Computed values

PET-MAD-S 1.6 (machine-learned potential) run on tetragonal Li₂PSbZn₂ in P4̄m2 finished: volume per atom = 18.2 Å^3/atom
PET-OMat-S (machine-learned potential) run on GdInN2 in R-3m finished: volume per atom = 14.3 Å^3/atom
MACE-MPA-0 (machine-learned potential) run on VWO5 in Pm finished: volume per atom = 13.4 Å^3/atom
PBE run on InAl3N2AsP in Pm finished: volume per atom = 17.2 Å^3/atom
PBE+D3(BJ) run on TiVS4 in P2/m finished: volume per atom = 16.9 Å^3/atom
MACE-MPA-0 (machine-learned potential) run on monoclinic Pb₆SSe₅ in C2/m finished: volume per atom = 29.7 Å^3/atom
PBE+D4 run on rhombohedral MgTe₂Zn in R3m finished: volume per atom = 31.0 Å^3/atom
PET-MAD-S 1.6 (machine-learned potential) run on tetragonal BMn₂ in I4/mcm finished: volume per atom = 8.6 Å^3/atom; vs measured: volume 9.29 Å³/atom (diffraction)
PBE+D3(BJ) run on monoclinic AsGaP₂ in Cm finished: volume per atom = 19.0 Å^3/atom
PBEsol run on rhombohedral C₂HfTa in R3̄m finished: volume per atom = 11.5 Å^3/atom
LDA run on rhombohedral MgSSnTe in R3m finished: volume per atom = 24.0 Å^3/atom
PBE run on CdZnSeS in I212121 finished: volume per atom = 24.7 Å^3/atom
SevenNet-0 (machine-learned potential) run on GeSiCSn in R3m finished: volume per atom = 18.8 Å^3/atom
EAM (force field) run on orthorhombic Cu₂Fe₄NiPt in Amm2 finished: volume per atom = 11.7 Å^3/atom
PET-OMat-S (machine-learned potential) run on monoclinic AsBe₂CaP in C2/m finished: volume per atom = 17.0 Å^3/atom
GFN1-xTB (tight binding) run on triclinic Al₇As₂P₃Sb₂ in P1 finished: volume per atom = 22.2 Å^3/atom